Computed values

r²SCAN gives PtTe₂ in P3̄m1 (+2% biaxial strain parallel to (0001)) a volume per atom of 26 Å3/atom. Measurements on unstrained PtTe2 (P-3m1) find a volume of 24.43 Å³/atom (diffraction). SevenNet-l3i5 (machine-learned potential) predicts that TiMnCrO₆ in P312 (remark: not the ground state) has a volume per atom of 10 Å3/atom. r²SCAN gives hexagonal K₃Bi in P6₃/mmc a volume per atom of 45 Å3/atom. In experiments on it, the volume is 45.17 Å³/atom (diffraction). r²SCAN predicts that Mg₂Zr₃O₈ in C2/m has a volume per atom of 13 Å3/atom. HSE06 predicts that ScZr₂Cu₃Al₃ in Amm2 has a volume per atom of 17 Å3/atom. HSE06 predicts that MnFe₆ in C2/m (+3% axial strain in the [010] direction) (remark: not the ground state; doubtful: it relaxed to a cell whose proportions differ from the given one's by over 8%) has a volume per atom of 13 Å3/atom. LDA gives Pu2Pt2Ga in P4/mbm (remark: not the ground state) a volume per atom of 20 Å3/atom. PET-MAD-S 1.6 (machine-learned potential) gives Sc₃In₃SnSe₈ in R3̄m a volume per atom of 27 Å3/atom. PBEsol gives In5B2P5As2 in Imm2 a volume per atom of 22 Å3/atom. PBEsol gives YUO4 in P4/mmm (+1.6% biaxial strain in the (001) plane) a volume per atom of 13 Å3/atom. rVV10 gives C₄H₆O₂Te₂ in P1̄ a volume per atom of 13 Å3/atom. PBEsol predicts that IrPd₃ in Pm3̄m has a volume per atom of 14 Å3/atom. r2SCAN+rVV10 predicts that NbSnPtTe₆ in R3 has a volume per atom of 29 Å3/atom. HSEsol gives Cu₅Au₅Sn₂ in P2 (under an applied pressure of 10 GPa) a volume per atom of 15 Å3/atom. r²SCAN gives Hf5Ge3 in P63/mcm (at 4 GPa) a volume per atom of 18 Å3/atom. EAM (force field) predicts that Ti₂Co in Fd3̄m has a volume per atom of 16 Å3/atom. r²SCAN predicts that Fe in Fm3̄m (remark: doubtful) has a volume per atom of 12 Å3/atom. Measurements on it find a volume of 11.58 Å³/atom (diffraction). SOGGA gives Al₃In₃Se₂S₄ in P1 a volume per atom of 20 Å3/atom. r²SCAN gives La₂Sn₂O₇ in Fd3̄m (-1.5% axial strain in the [110] direction) a volume per atom of 14 Å3/atom. PBEsol predicts that TaMoRuNi₅ in Pmm2 has a volume per atom of 12 Å3/atom. MS0 predicts that LiNbRhTl in F4̄3m has a volume per atom of 16 Å3/atom. HSE06 predicts that Hg₃STe₂ in C2 (C2 ordered phase, 38% dissimilar pairs) has a volume per atom of 32 Å3/atom. SCAN+rVV10 predicts that tetragonal MoB (under an applied pressure of 2 GPa) has a volume per atom of 10 Å3/atom. When MoB (I41/amd) at ambient pressure is measured, the volume is 10.23 Å³/atom (diffraction). SevenNet-l3i5 (machine-learned potential) predicts that Ge₅Si₂ in R3m (under an applied pressure of 3 GPa) has a volume per atom of 22 Å3/atom. PET-OMat-S (machine-learned potential) predicts that Pt₅Cu in P4/mmm has a volume per atom of 15 Å3/atom. r²SCAN gives CoCu₂Sn₄ in C2/m a volume per atom of 19 Å3/atom. PBE0 gives Sr₂CoZnO₂S₂ in P3m1 a volume per atom of 19 Å3/atom. PBEsol gives MnPt2Sb in Fm-3m a volume per atom of 16 Å3/atom. SevenNet-l3i5 (machine-learned potential) gives ordered TaPtAl₀.₅In₀.₅ in P4̄m2 a volume per atom of 20 Å3/atom. PBEsol gives BaYPt4 in F-43m a volume per atom of 19 Å3/atom. r2SCAN+D3(BJ) predicts that Sn2PtS3Se3 in P3m1 (at 3 GPa) has a volume per atom of 21 Å3/atom. CHGNet 0.3.0 (machine-learned potential) gives Nb₃Mo₁₃ in Amm2 (-1.6% biaxial strain parallel to (001)) a volume per atom of 16 Å3/atom.